Crystal, Symmetry, expt., Method, Mean atomic volume [Å^3/atom]
ordered Cd₀.₂₅Zn₀.₇₅O, Pm, -, MACE-MPA-0 (machine-learned potential), 13.4
RuCoAl, I4mm, -, MACE-MPA-0 (machine-learned potential), 12.5
NaCl, -, "volume = 22.43 Å³/atom (298 K, diffraction)", GGA-PBEsol, 21.9
Zn4Si3GeN8, P1, -, GGA-PBEsol, 10.5
beta-Ag₂Te, -, volume = 22.61 Å³/atom (diffraction), GGA-PBE, 23.4
NbP, P-6m2, -, SevenNet-l3i5 (machine-learned potential), 16.1
Ta₂W₂C₃N, Fmm2, -, MACE-MPA-0 (machine-learned potential), 10.7
LiNb2O5, P2/m, -, GGA-PBEsol, 12.0
Si₅C, P3m1, -, GGA-PBE, 17.0
Cs2AlGaS4, C2, -, DFT-LDA, 28.4
nickeline (NiAs), -, volume = 14.07 Å³/atom (diffraction), r²SCAN, 14.1
MoSi, P6̄m2, -, PET-OMat-S (machine-learned potential), 14.8
L10 NiPt, P4/mmm, -, SevenNet-l3i5 (machine-learned potential), 13.4
NiFe, R3̄m, NiFe (P4/mmm): volume = 11.49 Å³/atom (diffraction), GGA-PBEsol, 10.8
Zr₂Si₂SeS, P4mm, -, GGA-PBEsol, 17.3
ordered MgS₀.₆Te₀.₄, I4̄m2, -, GGA-PBEsol, 26.8